At the r2SCAN0 level, ilmenite-type ZnSnO3 (R-3) (-2% uniaxial strain along [0001]) shows a calculated E_gap of 4.5 eV. Experimentally, unstrained ZnSnO3 (R-3) has a band gap of 3.7 eV (powder, optical absorption).
At the r2SCAN meta-GGA level, tetragonal SrMoS4 (I41/amd, No. 141) shows a CBM effective mass of 0.59 mₑ.
At the r2SCAN+D3(BJ) level, CdSn3O4 (I4mm) shows a lattice parameter a of 5.376 angstrom, a c of 9.139 angstrom, a calculated density of 6.695 g/cm3 and an average distance from each atom to its closest neighbor of 2.187 angstrom.
At the HSE06 hybrid DFT level, RbLiCuSe2 (I-4m2) shows a calculated E_gap of 0.0 eV.
According to N12, rock-salt gallium(III) nitride has a V/N of 9 Å3/atom. In experiments on GaN (P63mc), the volume is 11.52 Å³/atom (diffraction).
At the vdW-DF-cx level, tetragonal Ba2YFe3O8 (P4/mmm, No. 123) (-2.25% biaxial strain parallel to (100)) shows a calculated E_gap of 0.0 eV.
At the DFT (PBEsol) level, trigonal YFe2S6 (P-31m, No. 162) shows a calculated density of 4.203 g/cm3, an average distance from each atom to its closest neighbor of 2.278 angstrom, a lattice parameter a of 6.097 angstrom, a c of 4.822 angstrom and a ⟨dNN⟩ (S site, 2-fold coordination) of 2.228 angstrom.
At the HSE06+D3 level, monoclinic C22H14N2 (P21/c, No. 14) (1 GPa) shows a calculated smallest direct gap of 2.844 eV.